First-principles data

DFT-r2SCAN predicts that ReFeO3F2 [Cmcm, No. 63] has a magnetic moment of 0.56 μB/atom. Experiment gives FeLuO3 (orthoferrite, Pnma) a saturation moment per atom of 0.0108 μB (in a saturating field, weak ferromagnetic moment of canted antiferromagnet). DFT-r2SCAN predicts that FeLuO3 [Cc, No. 9] has a magnetic moment of 0.00 μB/atom. DFT-PBE predicts that BiFe2SbO6 [Cm] (+1% biaxial strain in the (100) plane) has a magnetic moment of 1.00 μB/atom. DFT (LDA) predicts that PdCoGe [P-62m, No. 189] has a magnetic moment of 0.17 μB/atom. PBE+U gives NiCrF5 [C2/c] a magnetic moment of 0.71 μB/atom. PBE+D3(BJ) predicts that ReMoS3Te [P3m1, No. 156] (at a pressure of 0.5 GPa) has a magnetic moment of 0.05 μB/atom. optB86b-vdW predicts that a two-dimensional (2D) nanosheet of NbCrS4 (remark: not the ground state) has a magnetic moment of 0.45 μB/atom. Measurements on unstrained CoFeVGe (alloy, Im-3m) find a saturation moment per atom of 0.4481 μB (100 K, magnetization isotherm to 3 T). LAK gives CoFeVGe [F-43m, No. 216] (uniaxial strain ∥ [111]: -1.5%) (remark: doubtful) a magnetic moment of 0.50 μB/atom.